Q: What does HISS give for Fe2Co2Pt5Au3 [#8]?
A: The total magnetic moment per atom is 1.1 Bohr magnetons per atom.

Task: estimate the r2SCAN meta-GGA result for Cs2RuCl5Br [#107] (+0.75% uniaxial strain along [100]).
Answer: total magnetic moment per atom 0.2 Bohr magnetons per atom

Task: estimate the PBEsol+SOC result for Cr2InC [#194].
Answer: total magnetic moment per atom 0.3 Bohr magnetons per atom

Task: estimate the r2SCAN meta-GGA result for TiSi3VC5 [#156] (on the lattice of TiSi3TaC5).
Answer: total magnetic moment per atom 0.1 Bohr magnetons per atom

Task: estimate the AM05 result for Mg3CoO4 [Cmmm].
Answer: total magnetic moment per atom 0.4 Bohr magnetons per atom

Task: estimate the rVV10+SOC result for NbVS2Se2 [P-3m1].
Answer: total magnetic moment per atom 0.1 Bohr magnetons per atom

Q: What does HSE06 hybrid DFT give for VRe2 [#227]?
A: The total magnetic moment per atom is 0.6 Bohr magnetons per atom.

Task: estimate the vdW-DF2 result for Ba2LaCoO6 [#225].
Answer: total magnetic moment per atom 0.2 Bohr magnetons per atom

Q: What does HSE06 hybrid DFT give for ScNiCr2O6 [R3] (remark: not the ground state)?
A: The total magnetic moment per atom is 0.7 Bohr magnetons per atom.

Q: What does DFT-LDA give for Sr2FeTaO6 [P4/mmm]?
A: The total magnetic moment per atom is 0.4 Bohr magnetons per atom.

Q: What does SCAN give for Mn3Sn2Se2 [#166] (remark: doubtful: it relaxed to a cell whose proportions differ from the given one's by over 8%)?
A: The total magnetic moment per atom is 1.5 Bohr magnetons per atom.

Q: What does HSE06 hybrid DFT give for MgVF6 [#12]?
A: The total magnetic moment per atom is 0.1 Bohr magnetons per atom.

Task: estimate the MS-B86bl result for Tl2MnSiS4 [#121].
Answer: total magnetic moment per atom 0.0 Bohr magnetons per atom

Q: What does DFT (PBE) give for Hf2ZrCo2Ga6 [#59]?
A: The total magnetic moment per atom is 0.0 Bohr magnetons per atom.

Q: What does WC give for a sheet of VOCl (+2.4% biaxial strain in its plane)?
A: The total magnetic moment per atom is 0.7 Bohr magnetons per atom.

Q: What does HSE12 give for Mn2CoGe [#123] (+1.5% biaxial strain in the (001) plane) (remark: doubtful: it relaxed to a cell whose proportions differ from the given one's by over 8%)?
A: The total magnetic moment per atom is 2.6 Bohr magnetons per atom.
Experiment gives unstrained Mn2CoGe (F-43m) a saturation moment per atom of 0.7475 μB (polycrystal, 5 K, SQUID).

Q: What does r2SCAN meta-GGA give for Cs2FeF6 [#164] (spins alternating (10-11) planes)?
A: The total magnetic moment per atom is 0.0 Bohr magnetons per atom.

Task: estimate the DFT (PBEsol) result for BaVCl6 [#148] (spins parallel).
Answer: total magnetic moment per atom 0.1 Bohr magnetons per atom

Q: What does DFT (PBEsol) give for Fe6AlSnC2 [#139]?
A: The total magnetic moment per atom is 0.1 Bohr magnetons per atom.

Q: What does v2-sregTM give for L12 Fe3Pt [Pm-3m] (+4.5% uniaxial strain along [110])?
A: The total magnetic moment per atom is 2.2 Bohr magnetons per atom.
Experimentally, unstrained Fe0.75Pt0.25 (Pm-3m) has a saturation moment per atom of 2.15 μB.

Q: What does HSE06 hybrid DFT give for GdAgSe2 [#109] (at 1.5 GPa)?
A: The total magnetic moment per atom is 1.8 Bohr magnetons per atom.

Q: What does vdW-DF-cx give for CaLaCo4As4 [#123]?
A: The total magnetic moment per atom is 0.3 Bohr magnetons per atom.

Task: estimate the DFT (PBEsol) result for HfPdNiAl [#216] (on the lattice of HfPdAuAl).
Answer: total magnetic moment per atom 0.0 Bohr magnetons per atom

Task: estimate the DFT (PBEsol) result for PuZn2 [#227].
Answer: total magnetic moment per atom 1.8 Bohr magnetons per atom

Task: estimate the r²SCAN-L result for Fe6GaSi [#187].
Answer: total magnetic moment per atom 1.7 Bohr magnetons per atom

Q: What does MS-PBEl give for CrIr7 [#225] (+3% biaxial strain in the (111) plane)?
A: The total magnetic moment per atom is 0.2 Bohr magnetons per atom.

Task: estimate the r2SCAN meta-GGA result for Nb2Co [P-3m1].
Answer: total magnetic moment per atom 0.4 Bohr magnetons per atom

Task: estimate the r2SCAN meta-GGA result for Fe3Pt12Cu [#123] (remark: not the ground state).
Answer: total magnetic moment per atom 0.9 Bohr magnetons per atom

Q: What does TM give for MnCr2GeSe6 [R3]?
A: The total magnetic moment per atom is 0.9 Bohr magnetons per atom.

Q: What does HSE06 hybrid DFT give for Zr3Co3Zn2Hg [#38] (-1.5% biaxial strain in the (001) plane)?
A: The total magnetic moment per atom is 0.4 Bohr magnetons per atom.

Q: What does DFT (PBEsol) give for UFeSe3 [Cmcm]?
A: The total magnetic moment per atom is 0.4 Bohr magnetons per atom.

Task: estimate the DFT (PBEsol) result for MnPd8 [I4/mmm] (-1.5% biaxial strain in the (110) plane).
Answer: total magnetic moment per atom 0.6 Bohr magnetons per atom